[DFT (r2SCAN)] MgC2 (magnesium acetylide) in I4/mmm, #139, (001) surface plane, d_slab = 8.4 Å: ionisation energy = 7.06 eV
[DFT (r2SCAN)] AlGaN2(100) in P-4m2, #115, d_slab = 7.9 Å: ionisation energy = 5.69 eV
[LAK] δ-titanium nitride, Sn replacing Ti, site fraction 1/16: DOS within ~0.4 eV of EF = 0.364 states/eV per atom
[DFT-PBEsol] HfCuGe(001) in I4/mmm, #139, d_slab = 20.0 Å: surface energy γ = 1.95 J/m²
[DFT (r2SCAN)] CdHgS2 in Cm, #8: calculated band gap = 0.73 eV
[DFT (LDA)] Ga3Al3PSb5 in P3m1, #156, neutral Al vacancy defect (site 1 of 3), 36 atoms/cell: mean radial shift ⟨Δr⟩ of the defect's first neighbours (negative if inward) = -0.377 angstrom, largest host-atom relaxation distance = 0.400 angstrom
[PBE+D4] delta-gallium selenide in P63mc, #186: V/N = 24.1 Å³ per atom; vs expt.: volume = 24.41 Å³/atom (diffraction)
[DFT (r2SCAN)] AlB3SbAs3 in R3m, #160 (remark: doubtful: it includes the strain energy of another functional's geometry): formation energy referenced to the P-43m phases of AlB3Sb4 and AlB3As4 = 43.54 meV atom⁻¹
[r2SCAN+D3(BJ)] BiSb5Te9 in Cm, sheet, 1 layer: calculated band gap = 0.93 eV
[PBE+D3(BJ)] In3AlGa2S3Se3 in Cm, sheet, 3 layers: calculated band gap = 0.65 eV
[DFT-PBEsol] BaCaF4 in R-3m, (11-20) surface, 8.3 Å film: mean nearest-neighbour (NN) spacing = 2.347 angstrom, film thickness t from the outermost nuclear positions = 6.352 angstrom, shortest interatomic distance d_min = 2.249 angstrom
[PBE+D3(BJ)] Sb2SeSTe in P2/m, #10: unit cell dimension a = 7.028 angstrom, lattice constant b = 4.063 angstrom, cell length c = 9.760 angstrom, crystal density = 5.909 g/cm³, mean nearest-neighbour (NN) spacing = 2.797 angstrom, lattice angle β of the conventional cell = 103.5 deg
[PBE+D3(BJ)] PtS2 (platinum disulfide) in P-3m1, #164, isolated sheet, 2 monolayers: mean nearest-neighbour (NN) spacing = 2.388 angstrom, thickness excluding van der Waals radii = 7.252 angstrom, mean interlayer distance = 4.790 angstrom
[DFT (LDA)] Pt2SSe2Te in Pm, #6, As replacing Se (site 1 of 2), site fraction 1/8 (remark: doubtful: it includes the strain energy of another functional's geometry): substitution energy E_sub = 0.24 eV
[optB88-vdW] YSc2InN4 in C2/m, neutral N vacancy (next to 2 In, 3 Sc and 1 Y), 32-atom cell, from the pure elements (remark: doubtful: it includes the strain energy of another functional's geometry): formation energy = 3.11 eV
[PET-MAD-S 1.6 (machine-learned potential)] Si2CGe(110) in Pmc21, #26, d_slab = 6.0 Å: surface energy γ = 1.07 J/m²